{"compound": "CaSe2", "space_group": "I4/mmm, tetragonal", "method": "PBE+D3(BJ)", "calculated band-gap energy [eV]": 0.16}
{"compound": "hexagonal La2O3", "experiment": "band gap 6.0 eV", "method": "GW (G0W0@PBE)", "calculated band-gap energy [eV]": 5.19}
{"compound": "ZrN", "space_group": "P63/mmc", "system": "started as P-3m1", "experiment": "ZrN (Fm-3m): band gap 0 eV (a metal, no gap)", "method": "DFT-PBE", "calculated band-gap energy [eV]": 0.00}
{"compound": "HgAs2O6", "space_group": "P-31m", "method": "GW (G0W0@PBE)", "calculated band-gap energy [eV]": 2.23}
{"compound": "SnGeSiO6", "space_group": "P2, monoclinic", "method": "HSE06@PBE", "calculated band-gap energy [eV]": 4.56}
{"compound": "Mg3ZnO4", "space_group": "C2/c, monoclinic", "method": "DFT-PBE", "calculated band-gap energy [eV]": 3.07}
{"compound": "Ga2TeSe", "space_group": "P-6m2, hexagonal", "experiment": "GaTe0.5Se0.5 (alloy, monoclinic, C2/m): band gap 1.8 eV (nanostructure, photoluminescence)", "method": "SCAN", "calculated band-gap energy [eV]": 0.34}
{"compound": "RuFe2Ni", "space_group": "P4/mmm, tetragonal", "system": "under 15 GPa", "method": "DFT-PBE", "calculated band-gap energy [eV]": 0.00}
{"compound": "Ca2WN2", "space_group": "C2/m, monoclinic", "system": "-1.5% (100) biaxial strain", "method": "DFT-PBE", "calculated band-gap energy [eV]": 0.00}
{"compound": "MgBi2SnO6", "space_group": "Cm, monoclinic", "system": "under 2.5 GPa", "method": "DFT-HSE06", "remark": "doubtful: the step to a band edge, which was taken from another method's bands, may not hold here", "calculated band-gap energy [eV]": 4.11}
{"compound": "Ge3Si3N8", "space_group": "Imm2", "system": "+2% biaxial strain in the (001) plane", "method": "DFT (LDA)", "calculated band-gap energy [eV]": 1.88}
{"compound": "tetragonal K2SnBr6", "space_group": "P4/mnc, tetragonal", "method": "PBE0@PBE", "calculated band-gap energy [eV]": 3.33}